DFT results

Mn2FePtPd4 in Pmm2 by PBEsol (remark: not the ground state) => volume per atom 14.1 A^3/atom
PbIn2O4 in Cc by PBE => volume per atom 19.5 A^3/atom
Ba2SnPbO6 in P4/mmm by r2SCAN => volume per atom 14.9 A^3/atom
Pb3SO6 in Cmcm by LDA => volume per atom 17.0 A^3/atom; vs lab value: Pb3SO6 (P21/m): volume 16.23 Å³/atom (diffraction)
C15 TaV2 in Fd-3m, ε_biax = +3.6% in the (001) plane by revPBE => volume per atom 15.8 A^3/atom; vs lab value: unstrained TaV2 (Fd-3m): volume 15.29 Å³/atom (diffraction)
Ta2Si3C2Ge3 in R3m by PBE => volume per atom 16.1 A^3/atom
MoMn5Ir2 in Amm2 by MACE-MPA-0 (machine-learned potential) => volume per atom 12.7 A^3/atom
L12 Fe3Pd in Pm-3m, no spin by PBE => volume per atom 11.6 A^3/atom; vs lab value: Fe3Pd (Pm-3m): volume 13.91 Å³/atom (diffraction)
CuAl7 in P-6m2 by PBEsol => volume per atom 15.6 A^3/atom
HfZrNbN3 in P3m1 by PET-MAD-S 1.6 (machine-learned potential) => volume per atom 11.6 A^3/atom
ordered InGa0.5Al0.5O3 in P-6m2, ε_biax = -0.5% in the (0001) plane by MACE-MPA-0 (machine-learned potential) => volume per atom 11.6 A^3/atom
Al2InN3 in C2/m by PBEsol => volume per atom 9.9 A^3/atom